DFT-PBE run on Pt7NiGeSi7 (Pm), +2.4% uniaxial strain along [010] finished: lattice constant a = 8.147 Å, lattice constant b = 3.692 Å, lattice constant c = 8.153 Å, density = 11.49 g/cm³, mean distance to the nearest neighbour = 2.413 Å, shortest distance from Si to its first shell of neighbours = 2.364 Å
DFT-PBE run on Co₄InBi (#187) finished: theoretical band gap = 0.00 eV
PET-OMat-S (machine-learned potential) run on ordered TiGe₀.₅Si₁.₅ (#13) finished: volume = 14.7 Å³ per atom
DFT-PBE run on Sb₂SeTe₂, 2D sheet, +2.4% biaxial strain in its plane finished: hole mass (harmonic mean over directions) = 0.483 m_e, energy relative to the unstrained cell = 8.576 meV/atom, mean in-plane stress, positive in tension = 1.760 N/m
DFT-r2SCAN run on Mg₂Cd₄S₃Se₃ (#156), at 8 GPa finished: hole mass (harmonic mean over directions) = 0.461 m_e
DFT-PBEsol run on Mn2P2O7 (P21/c), +1.6% biaxial strain in the (001) plane (remark: not the ground state) finished: largest spin moment on one atom = 4.396 μB
DFT-PBEsol run on MoAg (#65) finished: volume = 15.7 Å³ per atom
DFT-PBEsol run on ZrCo₂ (#227) finished: volume = 13.1 Å³ per atom [measured: volume 13.89 Å³/atom (diffraction)]
DFT-PBEsol run on In₃Ga₂Al₂As₇ (#160), +1% biaxial strain in the (0001) plane, other dimensions held finished: energy relative to the unstrained cell = 2.212 meV/atom, mean in-plane stress, positive in tension = 1.448 GPa
HSEsol run on TiSi₂O₆ (#21) finished: theoretical smallest direct gap = 6.102 eV
DFT-r2SCAN run on Sn₂CGe (#115) finished: energy of formation = 0.61 eV per atom
DFT (LDA) run on Pb₃Ti₂S₇ (#139) (remark: doubtful: it includes the strain energy of another functional's geometry) finished: energy of formation = -1.03 eV per atom
DFT-PBEsol run on BaAl2SnO6 (R32), at 2.5 GPa finished: volume = 10.9 Å³ per atom
SCAN run on SnGe₂Si₃N₈ (#6), at 10 GPa finished: mean electron mass = 0.41 electron masses
SevenNet-l3i5 (machine-learned potential) run on V₆AlAs (#200) (remark: without LO-TO splitting) finished: top optical phonon = 343 cm⁻¹
optB86b-vdW run on NbP (I41md) finished: lowest optical phonon at the zone centre (negative if imaginary) = 179.6 cm⁻¹